DFT results

PBE run on Hg3AsS4Cl (P63mc) finished: ΔE_f = -0.25 eV per atom
SCAN run on PdIn (Pm-3m) finished: V/N = 17.2 Å³ per atom
vdW-DF2, Reuss's bound, as under hydrostatic pressure run on cobalt bromide (P-3m1) finished: B_0 = 19 GPa [measured: bulk modulus 24.9 GPa]
r²SCAN run on Heusler Mn2VAl (Fm-3m) finished: magnetic moment per atom = 1.05 μ_B/atom [measured: saturation moment per atom 0.485 μB (full Heusler, 5 K, magnetisation)]